DFT-r2SCAN run on Ba₃CrS₅ (P6₃/mcm), (10-11) slab (remark: perhaps lowered by a distortion) finished: specific surface energy = 0.5 J/m2
r²SCAN, by a search for non-collinear orders run on Sr₈ScAl₃Ru₄O₂₄ (Pm-3m) finished: net magnetisation with non-collinear spins allowed = 0.27 μB per formula unit
DFT-r2SCAN run on YVNi (P4/nmm) finished: total magnetic moment per atom = 0.0 μB per atom
DFT-r2SCAN run on As₂Te₃ (I2₁3) finished: volume per atom = 57 Å³ per atom; vs expt.: As2Te3 (C2/m): volume = 28.35 Å³/atom (300 K, diffraction)
DFT-r2SCAN run on Co₂Zr₂TaN₅ (Cm) finished: maximum on-site magnetic moment = 1.88 Bohr magnetons, magnetisation μ0M = 0.00 T, magnetic energy difference ΔE = E_other − EFM (lowest-energy other order) = -44 meV per magnetic atom
r²SCAN+rVV10 run on Cr₂IrSe₅ (P2₁/m) finished: theoretical direct gap Eg^dir = 0.47 eV
r²SCAN+rVV10 run on RuPoBr₆ (Cm), non-spin-polarized finished: formation energy = -0.4 eV per atom
the RPA on a reaction (on r²SCAN's orbitals) run on MgMnF6 (R-3), reaction: cathode_Li finished: RPA average voltage vs. Li down to 1.5 V = 3.34 V
the learned potential PET-MAD, at its own relaxed structure and not DFT's run on Sr2C3 (Immm) finished: equilibrium volume predicted by a machine-learned interatomic potential = 19.57 Å³ per atom, MLIP formation energy (MLIP-relaxed structures) = -0.160 eV per atom, machine-learned force field energy above the hull of competing phases at MLFF-optimised geometries = 25 meV atom⁻¹
r²SCAN+rVV10 run on In2GeSe4 (C2/m) finished: compression modulus = 52 GPa
DFT-r2SCAN run on Rh₃₂Be₁₅Si₁₇ (Im-3m) finished: compression modulus = 254 GPa
DFT-r2SCAN run on TmCrGe (P4/nmm) finished: volume per atom = 19 Å³ per atom